Computed values

ReTe2Cl12 (P-1, triclinic), -2.4% uniaxial strain along [001] | HSE06 | net spin moment 0.20 Bohr magnetons per atom
NbCr3Ag2S8 (R-3m, rhombohedral), spins up-up-down | r²SCAN | net spin moment 0.21 Bohr magnetons per atom
NiFe2 (Immm, orthorhombic), -1% biaxial strain in the (010) plane | PBEsol | net spin moment 1.90 Bohr magnetons per atom
Cr2Nb2VN5 (Imm2, orthorhombic) | TASK | net spin moment 0.70 Bohr magnetons per atom
Ni5Pt7 (Pmm2, orthorhombic), -2% biaxial strain in the (010) plane | r²SCAN | net spin moment 0.55 Bohr magnetons per atom
Ga5Mn2 (P4/mbm, tetragonal), +3.6% biaxial strain in the (110) plane, other dimensions held | HSE06 | net spin moment 0.99 Bohr magnetons per atom; vs expt.: unstrained Ga5Mn2 (P4/mbm): saturation moment per atom 0.3871 μB (magnetisation measurement)
Ga4Co3Mn (P4/mmm, tetragonal) | PBEsol | net spin moment 0.30 Bohr magnetons per atom
NiPt7 (Fm-3m, cubic) | optB86b-vdW | net spin moment 0.22 Bohr magnetons per atom
CoFeTaTi (F-43m, cubic) | PBEsol | net spin moment 0.43 Bohr magnetons per atom
Al2PtEu (R3m, rhombohedral) | PBEsol | net spin moment 1.76 Bohr magnetons per atom
Sn3Cr (I4/mmm, tetragonal) | LDA | net spin moment 1.02 Bohr magnetons per atom
stibivanite (Sb2VO5) (C2/c, monoclinic), spins ferromagnetic | HSE06 | net spin moment 0.12 Bohr magnetons per atom
GdSH (P4/nmm, tetragonal) | LDA | net spin moment 2.33 Bohr magnetons per atom
CsNiF3 (Pm-3m) | LAK | net spin moment 0.00 Bohr magnetons per atom; vs expt.: CsNiF3 (phase not stated): saturation moment per atom 0.12 μB (4.2 K, not the form ordering near 2.7 K)
MoCo5 (Cmmm), +1.5% biaxial strain in the (100) plane | PBEsol | net spin moment 0.70 Bohr magnetons per atom
HfNiSiAs (P4/nmm) | LDA | net spin moment 0.00 Bohr magnetons per atom